crystal; space group; case; functional; theoretical band gap [eV]; measured
marcasite-type RuSb2; Pnnm; -; r2SCANh; 0.56; band gap 0.33 eV (electrical transport)
Ba2SiTe4; P21/m; -; DD-r2SCANH with spin-orbit coupling; 1.86; -
SnMgLa2O6; R-3; -; HSE; 6.04; -
zirconium molybdate; C2/m; -; HSE; 4.28; -
PtLa4Si5O18; P1; -; HSE; 2.58; -
Zn3K2O4; C2/c; -; HSE; 3.06; -
NbBO4; I41/amd; -; G0W0 with spin-orbit coupling; 4.35; -
BiMgK; P4/nmm; -; r²SCAN; 0.98; band gap 0.02 eV (single crystal, 5.2 K, scanning tunnelling spectroscopy)
ordered ZnSiSb0.5As1.5; C2; start: r²SCAN; GW (G0W0@r2SCAN); 1.50; -
Al10Si2O19; Cmc21; -; HSE; 5.36; -
AgCuZrTe3; C2/m; -; r²SCAN; 0.27; -
Pd4GeAs; Pnma; -; HSE; 0.00; -
HgAg16Ca7Te16; C2/m; -; HSEsol; 0.68; -
fluorite-type CoSi2; Fm-3m; -; r2SCAN+rVV10; 0.00; -
thortveitite-type magnesium pyroarsenate; -; -; HSE; 5.56; -
CsTeSe3; P21/c; -; HSE; 1.28; -